First-principles data

When CSiVZr [P4/mmm, no. 123] is calculated with r2SCAN meta-GGA, the atomic volume is 14.1 Å³/atom.

When the gallium aluminum antimonide Ga₂AlSb₃ [I4̄m2, no. 119] is calculated with RPBE, the atomic volume is 30.9 Å³/atom.

We ran r2SCAN meta-GGA on ordered Hf₀.₅Ti₁.₅AlC [P3m1, no. 156] and found that its atomic volume is 14.6 Å³/atom.

When Rb (Im-3m) at ambient pressure is measured, the volume is 87.10 Å³/atom (5 K, diffraction). We ran DFT (PBE) on bcc Rb (at p = 3 GPa) and found that its atomic volume is 55.5 Å³/atom.

We ran DFT (PBEsol) on LaRhSi3 [I4mm] and found that its atomic volume is 17.6 Å³/atom.

In the lab, Al (Fm-3m) shows a volume of 16.60 Å³/atom (diffraction). When Al [Fm3̄m, no. 225] is calculated with PW91, the atomic volume is 16.6 Å³/atom.

Experimentally, Ti (P63/mmc) has a volume of 17.66 Å³/atom (diffraction). When Ti [Fm-3m] is calculated with PET-OMAD-S (machine-learned potential), the atomic volume is 16.7 Å³/atom.

Experimentally, unstrained O2Sn (P42/mnm) has a volume of 11.91 Å³/atom (diffraction). We ran MACE-MPA-0 (machine-learned potential) on cassiterite (O₂Sn) (biaxially strained by -0.5% in the (001) plane) and found that its atomic volume is 12.5 Å³/atom.

Measurements on Pt2Si (I4/mmm) at ambient pressure find a volume of 15.49 Å³/atom (diffraction). We ran DFT-LDA on the platinum silicide Pt₂Si [I4/mmm, no. 139] (at p = 2.5 GPa) and found that its atomic volume is 14.8 Å³/atom.

When YAl₂ intermetallic [Fd3̄m, no. 227] is calculated with r2SCAN meta-GGA, the atomic volume is 20.2 Å³/atom.

When AlAs₂In₂P [I4̄m2, no. 119] is calculated with DFT (PBEsol), the atomic volume is 25.4 Å³/atom.

As measured, BN (F-43m) at ambient pressure has a volume of 5.91 Å³/atom (diffraction). When BN [F4̄3m, no. 216] (at p = 8 GPa) is calculated with DFT (PBEsol), the atomic volume is 5.8 Å³/atom.

When AsY (Fm-3m) is measured, the volume is 24.21 Å³/atom (diffraction). We ran DFT-LDA on rock salt AsY and found that its atomic volume is 23.1 Å³/atom.

We ran PET-OMAD-S (machine-learned potential) on ordered HgSe₀.₅Te₀.₅ [R3m, no. 160] and found that its atomic volume is 31.7 Å³/atom.

When the niobium molybdenum germanide NbMoGe₄ [P4/mmm, no. 123] is calculated with WC, the atomic volume is 15.5 Å³/atom.

When ordered ZnS₀.₅Te₀.₅ [P3m1, no. 156] is calculated with PET-OMat-S+D3(BJ) (machine-learned potential), the atomic volume is 23.7 Å³/atom.

When MgIn2GeN4 [I-4] is calculated with PET-OMAD-S (machine-learned potential), the atomic volume is 13.5 Å³/atom.

Measurements on AgI (P63mc) find a volume of 34.03 Å³/atom (diffraction). We ran DFT (PBEsol) on wurtzite AgI and found that its atomic volume is 33.5 Å³/atom.

We ran LAK on C₂GePb [P4̄m2, no. 115] and found that its atomic volume is 15.6 Å³/atom.

When defect chalcopyrite Ga₂Se₄Zn is calculated with DFT (PBE), the atomic volume is 25.1 Å³/atom.

We ran PET-OMAD-S (machine-learned potential) on the magnesium cadmium mercury sulfide MgCdHgS₃ [P3m1, no. 156] and found that its atomic volume is 24.2 Å³/atom.

In experiments on OsTi (Pm-3m), the volume is 14.47 Å³/atom (diffraction). When B2 OsTi [Pm3̄m, no. 221] is calculated with r2SCAN meta-GGA, the atomic volume is 14.6 Å³/atom.

In the lab, LiO (P63/mmc) at ambient pressure shows a volume of 8.37 Å³/atom (diffraction). We ran PET-MAD-S 1.6+D3(BJ) (machine-learned potential) on hexagonal LiO [P6₃/mmc, no. 194] (at p = 3 GPa) and found that its atomic volume is 7.4 Å³/atom.

Measurements on unstrained CaO (Fm-3m) find a volume of 13.92 Å³/atom (298 K, diffraction). When rock-salt CaO [Fm-3m] (+1.5% uniaxial strain along [001]) is calculated with rigid-ion Morse (force field), the atomic volume is 13.8 Å³/atom.

In experiments on Au (Fm-3m) at ambient pressure, the volume is 16.88 Å³/atom (293 K, diffraction). We ran DFT (PBEsol) on Au [Fm3̄m, no. 225] (at p = 6 GPa) and found that its atomic volume is 16.5 Å³/atom.

We ran DFT (PBE) on rock salt AsSn [Fm3̄m, no. 225] (under uniaxial strain of -1% in the [001] direction) and found that its atomic volume is 24.3 Å³/atom.

In experiments on SeZn (F-43m) at ambient pressure, the volume is 22.76 Å³/atom (diffraction). We ran DFT (PBE) on zinc blende SeZn [F4̄3m, no. 216] (at p = 1 GPa) and found that its atomic volume is 23.2 Å³/atom.

Experiment gives ClNa (Fm-3m) a volume of 21.99 Å³/atom (293 K, diffraction). We ran DFT (PBEsol) on halite (ClNa) and found that its atomic volume is 21.9 Å³/atom.

We ran DFT (PBE) on CsCl-type CaPd [Pm3̄m, no. 221] and found that its atomic volume is 22.2 Å³/atom.

Measurements on AgGaSe2 (I-42d) find a volume of 24.26 Å³/atom (diffraction). We ran PET-OMAD-S (machine-learned potential) on chalcopyrite AgGaSe2 [I-42d] and found that its atomic volume is 24.3 Å³/atom.

When Ti3Ni2 [P-3m1] is calculated with SevenNet-l3i5 (machine-learned potential), the atomic volume is 15.6 Å³/atom.

When KZnF3 (Pm-3m) at ambient pressure is measured, the volume is 13.29 Å³/atom (diffraction). We ran PBE+D3(BJ) on perovskite KZnF3 [Pm-3m] (at 12 GPa) and found that its atomic volume is 12.3 Å³/atom.